t-hafnia, (001)-plane biaxial strain: -2.4% / DFT-PBEsol / static permittivity: 35.3; vs expt.: HfO2 (phase not stated): static permittivity = 25 (gate dielectric)
Al3NO3 (R-3m), -1% [0001] uniaxial strain / DFT-PBEsol / static permittivity: 10.2
defect chalcopyrite cadmium thioaluminate, under 4 GPa / DFT-PBEsol / static permittivity: 8.2
LiHS (lithium hydrosulfide) (Pmc21), uniaxial ε_[010] = -3%, ε⊥ = 0 / DFT-PBEsol / static permittivity: 5.8
anatase-type SnO2 (I41/amd), +2% uniaxial strain along [001] / DFT (LDA) / static permittivity: 9.3; vs expt.: unstrained SnO2 (P42/mnm): static permittivity = 12.5
4H-silicon carbide (P63mc), (0001)-plane biaxial strain: -1.6% / DFT-PBE / static permittivity: 10.4; vs expt.: unstrained SiC (4H, P63mc): static permittivity = 9.8 (300 K)
GeHf2O6 (C222), (100)-plane biaxial strain: +1% / DFT-PBE / static permittivity: 4.9
cubic strontium fluoride (Fm-3m) / PBE+D3 / static permittivity: 7.3; vs expt.: static permittivity = 6.5 (300 K, at 500 Hz-100 GHz)
Na3Cl2Br (P-6m2), (0001)-plane biaxial strain: +3% / DFT-PBEsol / static permittivity: 7.6
InSc4YN6 (Cm), shear strain of +1.2% between the [010] and [001] directions / DFT (r2SCAN) / static permittivity: 51.8
AlN (aluminum nitride) / DFT (r2SCAN) / static permittivity: 8.2; vs expt.: static permittivity = 8.5 (2H)
MgTiO3 (P4mm) / DFT (r2SCAN) / static permittivity: 12.6; vs expt.: MgTiO3 (R-3): static permittivity = 16 (ceramic, at 1 MHz)
h-scandium nitride / DFT-PBE (remark: doubtful) / static permittivity: 34.7; vs expt.: ScN (Fm-3m): static permittivity = 29.5 (film, spectroscopic ellipsometry)
wurtzite gallium phosphide, +2.4% [11-20] uniaxial strain / DFT-PBE (remark: doubtful) / static permittivity: 12.7; vs expt.: unstrained GaP (zincblende, F-43m): static permittivity = 11.1 (300 K)
YSc2In2N5 (Imm2), -0.8% biaxial strain in the (001) plane / DFT-PBEsol (remark: doubtful) / static permittivity: 48.5
half-Heusler TiCoSb (F-43m), -2.4% biaxial strain in the (111) plane / DFT-PBE / static permittivity: 30.5
wurtzite aluminum antimonide, shear strain of +1.5% between the [1-100] and [0001] directions / DFT-PBEsol (remark: doubtful) / static permittivity: 13.0; vs expt.: unstrained AlSb (F-43m): static permittivity = 11 (300 K)
2H-lead(II) iodide, (0001)-plane biaxial strain: -2.4% / PBE+D3(BJ) / static permittivity: 15.2; vs expt.: unstrained PbI2 (P-3m1): static permittivity = 20.8
HfTiO4 (F-43m) / DFT (LDA) / static permittivity: 4.9; vs expt.: HfTiO4 (Pbcn): static permittivity = 33.3 (ceramic, quenched (high) form)
YH3O3 (P63) / DFT-PBEsol / static permittivity: 16.5
ZnMg2O3 (I4/mmm) / DFT-PBEsol / static permittivity: 13.7
SnGe2SiO8 (P2) / DFT-PBE / static permittivity: 15.7
rock-salt rubidium fluoride / DFT-PBE / static permittivity: 7.3; vs expt.: static permittivity = 6.5 (NaCl structure, 300 K)
YMgKN2 (P-4m2), under 4 GPa / DFT-PBEsol / static permittivity: 9.8
Mo4Se5Te3 (Pm), (001)-plane biaxial strain: -0.5% / PBE+D3(BJ) (remark: doubtful) / static permittivity: 16.6
Al2PAs (Pmn21), (001) plane strained biaxially by +1.6%, remaining dimensions unchanged / DFT-PBEsol / static permittivity: 11.4
WSSe (P-3m1), shear strain of +3% between the [1-100] and [11-20] directions / PBE+D3(BJ) / static permittivity: 12.6
KNCO (R3m) / DFT-PBEsol / static permittivity: 4.1
AlGaInP3 (P3m1) / DFT-PBE (remark: doubtful) / static permittivity: 12.7
LaCuOSe (lanthanum copper oxyselenide) (P4/nmm), (001)-plane biaxial strain: +1% / DFT-PBE / static permittivity: 24.7
HgMg3O4 (Cmmm), (100)-plane biaxial strain: -1.5% / DFT-PBE (remark: doubtful) / static permittivity: 22.4
AlGaPAs (R3m) / DFT-PBEsol (remark: doubtful) / static permittivity: 12.6